Computed values

| compound | space group | system | method | remark | result | expt. |
|---|---|---|---|---|---|---|
| ordered Zr0.5Ti0.5Si2 | Amm2 | (010) facet, 3.6 Å film | PBEsol | - | density of states within about 0.2 eV of the Fermi level 0.995 states/eV per atom | - |
| CoIrSi4 | P4/mmm | (101) facet, 12.8 Å film | PBE | - | density of states within about 0.2 eV of the Fermi level 0.348 states/eV per atom | - |
| Rh2P (dirhodium phosphide) | Fm-3m | - | PBE | - | density of states within about 0.2 eV of the Fermi level 0.308 states/eV per atom; mean Fermi velocity 8.781 10⁵ m/s | - |
| B2CTe | R3m | sheet, 3 layers | optB86b-vdW | - | density of states within about 0.2 eV of the Fermi level 0.240 states/eV per atom | - |
| WMoSi4 | - | (100) film, about 8 Å thick ({001} on the underlying tetragonal axes) | PBE+SOC | - | density of states within about 0.2 eV of the Fermi level 0.539 states/eV per atom | - |
| FeNiB2 | P21/m | (010) facet, 9.0 Å film | PBE | doubtful | density of states within about 0.2 eV of the Fermi level 0.546 states/eV per atom | - |
| delafossite PdCoO2 | R-3m | (11-20) surface, 4.2 Å film | r²SCAN | - | density of states within about 0.2 eV of the Fermi level 0.580 states/eV per atom | - |
| IrMoO5 | Amm2 | (010) facet, 5.9 Å film | PBE | - | density of states within about 0.2 eV of the Fermi level 0.410 states/eV per atom | - |
| Li2Ga | Cmcm | (010) facet, 18.7 Å film | SCAN | - | density of states within about 0.2 eV of the Fermi level 0.348 states/eV per atom | - |
| β-iron monoboride | - | - | LDA | - | density of states within about 0.2 eV of the Fermi level 0.832 states/eV per atom; spin polarisation near the Fermi level -76.67 %; largest spin moment on one atom 1.142 μB | ordered moment = 1.1 μB (for Fe, 4 K, magnetisation) |
| NiCdZnSn | P3m1 | - | PBEsol | - | density of states within about 0.2 eV of the Fermi level 0.517 states/eV per atom; mean Fermi velocity 7.654 10⁵ m/s; shear modulus (Hill average) 21.43 GPa; Young's modulus (Hill average) 58.89 GPa; elastic constant C11 103.9 GPa; elastic constant C12 54.86 GPa | - |
| gamma titanium aluminide | - | (110) facet, 6.0 Å film | r²SCAN | - | density of states within about 0.2 eV of the Fermi level 1.148 states/eV per atom | - |
| Cu2Al3 | - | (010)-oriented film, about 9 Å thick ({331} on the underlying cubic axes), with Mg for the outermost Al | optB88-vdW | - | density of states within about 0.2 eV of the Fermi level 0.396 states/eV per atom | - |
| hcp aluminum | P63/mmc | (0001) facet, 4.7 Å film | WC | doubtful | density of states within about 0.2 eV of the Fermi level 0.604 states/eV per atom | - |
| Fe2CoNi | Cmcm | - | PBE | - | density of states within about 0.2 eV of the Fermi level 0.855 states/eV per atom; spin polarisation near the Fermi level -63.74 %; largest spin moment on one atom 2.755 μB | - |
| Al3Ag | Pm-3m | (111) facet, 7.0 Å film | PBEsol | - | density of states within about 0.2 eV of the Fermi level 0.376 states/eV per atom | - |
| RhCuAl2 | P4/mmm | (110) facet, 4.2 Å film | LDA | - | density of states within about 0.2 eV of the Fermi level 0.556 states/eV per atom | - |
| SnSiGe2 | P3m1 | - | PBEsol | doubtful | density of states within about 0.2 eV of the Fermi level 0.089 states/eV per atom | - |
| ε-tantalum nitride | P-62m | (10-10) facet, 16.5 Å film | AM05 | doubtful: the k-mesh, or the interpolation on it, may be too coarse | density of states within about 0.2 eV of the Fermi level 0.248 states/eV per atom | - |
| Li2MnCoAs2 | P-4m2 | (001) facet, 18.7 Å film | PBE | doubtful | density of states within about 0.2 eV of the Fermi level 0.564 states/eV per atom; spin polarisation near the Fermi level -16.68 %; largest spin moment on one atom 2.297 μB | - |
| D022 NbPd3 | I4/mmm | (100) surface, 5.8 Å film | PBE | - | density of states within about 0.2 eV of the Fermi level 0.946 states/eV per atom | - |
| TiPdGe | P-62m | (10-10) facet, 9.5 Å film | PBEsol | - | density of states within about 0.2 eV of the Fermi level 0.896 states/eV per atom | - |
| ordered Hf0.25Ti0.75 | - | (0001)-oriented film, about 9 Å thick, with Zr for the outermost Hf | r²SCAN | - | density of states within about 0.2 eV of the Fermi level 1.458 states/eV per atom | - |
| CoNiCu2Al6 | P3m1 | (11-20) facet, 6.1 Å film | LDA | doubtful | density of states within about 0.2 eV of the Fermi level 0.478 states/eV per atom | - |